compound; space group; theory; remark; result; measured
Sc3RhO6; R-3, No. 148; r2SCAN+rVV10; -; magnetic moment 0.00 μB/atom; -
Ti2Pb2C; P63/mmc; PBE; metallic, and in good metals electrons carry most of the heat; "average sound velocity v_m 1.81 km s⁻¹; maximum sound velocity over all directions 4.34 km s⁻¹; minimum sound velocity over all directions 1.38 km s⁻¹; characteristic acoustic impedance of the polycrystalline material 28.4 MRayl; amorphous limit of the lattice thermal conductivity at room temperature from the Cahill model 0.49 W/m·K"; -
Mn2CuZn; Fm-3m, No. 225; r2SCAN; -; V/N 13.6 A^3/atom; -
Li2CaGeO4 (lithium calcium germanate); I-42m, No. 121; the RPA on the volume (on PBEsol's orbitals); -; volume in the random-phase approximation 10.88 A^3/atom; volume 10.89 Å³/atom (diffraction)
LiGaGe2Se6; Cc, No. 9; PBE; -; V/N 29.5 A^3/atom; -
RbKO; R-3m, No. 166; vdW-DF3-opt2; -; ΔH_f -1.15 eV per atom; -
MgFe2S4; R3m; r2SCAN; -; "maximum local magnetic moment 3.73 μB; magnetization 0.00 T; energetic preference for ferromagnetism over the lowest-lying alternative ordering -270 meV per magnetic atom"; -
SiH4 (silane); P21/c, No. 14; r2SCAN+D3; -; ΔH_f 0.00 eV per atom; -
SnTa2O6; C2/c; G0W0@r2SCAN, before the exciton; -; calculated G₀W₀ quasiparticle gap (excitonic effects neglected) 3.71 eV; -
TlFeF6; R-3, No. 148; HSE06; -; ΔH_f -2.26 eV per atom; -
LiNbSe2; P63/mmc, No. 194; HSE06+D3; -; ΔH_f -1.32 eV per atom; -
LiIr; Pm-3m, No. 221; PBE; -; magnetic moment 0.00 μB/atom; -
CrVO4-type titanium(III) phosphate; -; HSE06; -; V/N 11.3 A^3/atom; volume 11.09 Å³/atom (diffraction)
Li5MnO6; P-3, No. 147; r2SCAN+U; -; V/N 8.7 A^3/atom; -
MgBe2As2; P-3m1, No. 164; r2SCAN+rVV10; -; "density 4.05 g/cm^3; formation energy ΔE_cp relative to the most competing phases -73 meV/atom; cohesive energy per atom 3.59 eV per atom"; -
LiZn2InSe4; P-42m, No. 111; r2SCAN; -; "density 4.88 g/cm^3; formation energy ΔE_cp relative to the most competing phases 10 meV/atom; cohesive energy per atom 3.07 eV per atom"; -
Na2SrTiO4; I-4, No. 82; r2SCANh; -; "calculated smallest direct gap 4.98 eV; density 3.12 g/cm^3; formation energy ΔE_cp relative to the most competing phases 94 meV/atom"; -
SrMnGe3; P63/mmc; PBE; -; ΔH_f -0.29 eV per atom; -
Cu2BeSiTe4; I-42m, No. 121; r2SCAN; -; V/N 25.1 A^3/atom; -
Tl3PaSe4; I-43m, No. 217; r2SCAN+rVV10; -; ΔH_f -0.74 eV per atom; -
URuGe; P-62m; r2SCAN; -; "maximum local magnetic moment 1.79 μB; magnetization 0.00 T; absolute spin polarisation at the Fermi level 0.0 %; energetic preference for ferromagnetism over the lowest-lying alternative ordering -24 meV per magnetic atom"; -
Sc3Ni2AgAl3; P-62m, No. 189; r2SCAN; -; ΔH_f -0.51 eV per atom; -
Li2CuSi; F-43m, No. 216; PBE; -; bulk modulus 69 GPa; -
RbSbAs; C2/m, No. 12; r2SCAN+rVV10; -; V/N 35.0 A^3/atom; -